Calculated properties

formula, symmetry, system, experimental value, theory, remark, result
Lu2MoO6, "I-42m, tetragonal", -, -, HSE06, -, computed direct band gap 5.275 eV
PdIn2F6, Fm-3m, -, -, mBJ, -, computed direct band gap 0.900 eV
Ba2CdO3, "Immm, orthorhombic", -, -, LDA, -, computed direct band gap 1.678 eV
Rb2AuCuSe2, "C2/m, monoclinic", -, -, r2SCAN+D3(BJ)-ATM+SOC, -, computed direct band gap 1.608 eV
HfTi2O6, "Cm, monoclinic", -, -, PBEsol, -, computed direct band gap 2.465 eV
K2Li3I5, C2/m, -, -, HSE06, -, computed direct band gap 4.914 eV
CdAlBiTe, "R3m, rhombohedral", -, -, r2SCAN0, -, computed direct band gap 1.357 eV
KBa2AgBr6, "R3, rhombohedral", -, -, HSE06, -, computed direct band gap 4.551 eV
AgGaS2, "I-42d, tetragonal", fixed AgInS2 cell, "unstrained AgGaS2 (chalcopyrite, I-42d): band gap 2.73 eV (300 K)", r2SCAN, -, computed direct band gap 1.116 eV
CH4, I-43m, at 0.5 GPa, -, HSE06+D3, -, computed direct band gap 9.592 eV
SnO, "Pmn2_1, orthorhombic", -, SnO (P4/nmm): smallest direct gap 2.5 eV, HSE06, -, computed direct band gap 2.764 eV
cubic CsTaO3, -, -, -, WC, -, computed direct band gap 1.822 eV
SrPb5Te6, C2/m, -, -, HSE06, -, computed direct band gap 1.548 eV
NaAlSnTeSe3, "P1, triclinic", P = 6 GPa, -, HSE06, -, computed direct band gap 2.594 eV
Pb3Sn2SeTe4, "R3m, rhombohedral", -, -, r2SCAN0, -, computed direct band gap 1.165 eV
Rb2CdBr4, "I4/mmm, tetragonal", -, -, r2SCAN+rVV10, -, computed direct band gap 3.246 eV
RbKCaH4, I4mm, +1.8% shear strain between [001] and [100], -, HSE06, -, computed direct band gap 4.519 eV; E_strain 0.252 meV atom⁻¹; shearing stress (τ) 0.218 GPa
Sr4N2ClI, "R-3m, rhombohedral", fixed Ca4N2ClI cell, -, WC, -, computed direct band gap 1.420 eV
CdZnS2, "R3m, rhombohedral", -0.8% axial strain in the [0001] direction, -, r2SCAN+rVV10, -, computed direct band gap 1.795 eV
GeH, "R-3m, rhombohedral", fixed SiH cell, -, LDA, -, computed direct band gap 1.579 eV
Mn2SnS4, "Cmmm, orthorhombic", applied [010]–[100] shear of +1.5%, -, rev-vdW-DF2+SOC, doubtful: the gap is so narrow that the bands may be crossed or inverted, computed direct band gap 0.566 eV
Mg2Si, "Fm-3m, cubic", -1% (111) biaxial strain, unstrained Mg2Si (Fm-3m): smallest direct gap 2.17 eV, r2SCAN, -, computed direct band gap 2.438 eV
ScGa2Al2N5, "R3m, rhombohedral", -, -, GW (G₀W₀@HSE06), -, computed direct band gap 4.145 eV
Li2CdI4, "P-42m, tetragonal", "(001)-plane biaxial strain: +2.4%, cell clamped out of plane", -, r2SCAN, -, computed direct band gap 3.128 eV
γ-Si3N4, "Fd-3m, cubic", +3% axial strain in the [111] direction, "unstrained Si3N4 (cubic spinel, Fd-3m): band gap 4.8 eV (powder, soft X-ray absorption and emission spectroscopy)", vdW-DF-C09, -, computed direct band gap 3.045 eV
BVO4, "I-4, tetragonal", -, -, HSE06, -, computed direct band gap 4.627 eV
RbK3Na2As2, "P3m1, trigonal", "under uniaxial strain of -3% in the [11-20] direction, other dimensions fixed", -, vdW-DF-cx, -, computed direct band gap 0.310 eV
GaAl3PSb3, "Pm, monoclinic", fixed GaAl3PAs3 cell, -, HSE06, -, computed direct band gap 0.912 eV
Tl2ZnF4, I4/mmm, -, -, HSE06, -, computed direct band gap 4.915 eV
Li3NbO4, "I4/mmm, tetragonal", -, -, DSH, -, computed direct band gap 3.621 eV
Cs2FeCdC6N6, Fm-3m, -, -, HSE06, -, computed direct band gap 5.874 eV
Li2RaPbSe4, "I-42m, tetragonal", fixed Li2RaGeSe4 cell, -, HISS, -, computed direct band gap 2.055 eV